DFT results

MoLiNaO4 in P4_122, no. 91 by DFT (r2SCAN) → crystal density 3.76 g/cm³, signed distance to the hull of all other phases (positive above) 21 meV/atom, E_coh 5.07 eV/atom
BiPtMg in F-43m, no. 216 by DFT (PBE) → magnetic moment per atom 0.00 μB per atom
Cd2BaI6 in Cmmm, no. 65 by r2SCAN+rVV10 → formation energy from the elements -1.06 eV/atom
Tl2U2O7 in Imma by DFT (PBEsol) → mean atomic volume 17.3 Å3/atom
Sc3Si5 on silicon with a substrate doping of 3 × 10²⁰ cm⁻³ by PBEsol interface lineup with HSE06 bulk band edges including spin-orbit coupling → ΦBn 0.328 eV
GdSI in Pmmn, no. 59 by r2SCAN+D4 → maximum local magnetic moment 6.97 μB, μ_0M_s 0.00 T, energetic preference for ferromagnetism over the lowest-lying alternative ordering -3 meV per magnetic atom
(110) chalcopyrite GaCuS2 surface by DFT (r2SCAN) → surface energy 0.54 J/m^2
SnBa3O in Imma, no. 74 by r2SCAN+rVV10 → magnetic moment per atom 0.00 μB per atom
spinel Y2CdSe4 in Fd-3m, (111) surface by r2SCAN+rVV10 → surface energy 0.75 J/m^2
KSiN2H in Pca2_1, no. 29 by r2SCAN+rVV10 → mean atomic volume 11.8 Å3/atom
K2MgCl4 in I4/mmm by r2SCAN+rVV10 → crystal density 2.18 g/cm³, signed distance to the hull of all other phases (positive above) 14 meV/atom, E_coh 3.55 eV/atom
RuNbAs in Pnma, no. 62 by DFT (PBEsol) → formation energy from the elements -0.54 eV/atom
defect chalcopyrite Ga2HgS4 in I-4, no. 82 by hybrid DFT (HSE06) → computed lowest direct bandgap 2.70 eV; vs lab value: smallest direct gap 2.84 eV (thiogallate, 300 K, optical)
BPO4 (zeolite framework type AFI, T = 420 K, P = 7 bar) by PBE-D3(BJ) → E_rel (referenced to the quartz form) 3.35 kJ/mol per T
BaPH in P2_1/m, no. 11 by r2SCAN+rVV10 → mean atomic volume 24.5 Å3/atom
KPdGe in P4/nmm by r2SCAN+rVV10 → crystal density 4.87 g/cm³, signed distance to the hull of all other phases (positive above) 25 meV/atom, E_coh 3.50 eV/atom, N(EF) 0.33 per eV per atom
Ga2BaTe4 in P4/nbm, no. 125 by r2SCAN+rVV10 → crystal density 5.38 g/cm³, signed distance to the hull of all other phases (positive above) -48 meV/atom, E_coh 3.55 eV/atom
(010) InLiO2 surface in Pna2_1, no. 33 by band alignment in G0W0 (on r2SCAN's bands) → IP (G0W0) 8.00 eV, G0W0 electron affinity of the most stable surface 4.20 eV
CuRhSnS4 in Imma by DFT (r2SCAN) → magnetic moment per atom 0.00 μB per atom
AuYS2 in P6_3/mmc, no. 194 by hybrid DFT (HSE06) → computed bandgap 2.59 eV
In2O3: In2O3 with 1 F and 2 H added, structure a66fb0 by PBEsol → energy relative to the starting structure -0.27 eV
AlCuS2 in Pmc2_1, no. 26 by DFT (r2SCAN) → mean atomic volume 18.4 Å3/atom; vs lab value: AlCuS2 (I-42d): volume 18.38 Å³/atom (diffraction)
AgSrGe in Pnma, no. 62 by DFT (PBE) → mean atomic volume 24.6 Å3/atom
IrCuTl2Cl6 in R3, no. 146, element: Cu, temperature: 600, vacancies: 0 by PET-MAD corrected by r2SCAN+rVV10, by classical dynamics → base-10 logarithm of the tracer self-diffusion coefficient of copper at 600 K with no defects introduced (value or upper bound) -4.86 log₁₀ of cm²/s, log₁₀ of the MD-simulated 600 K Cu ionic conductivity σ (defect-free lattice, DFT-corrected machine-learning potential, may be an upper limit) -0.68 S/cm, activation energy of copper self-diffusion in the defect-free crystal from molecular dynamics with a DFT-corrected interatomic potential 0.15 eV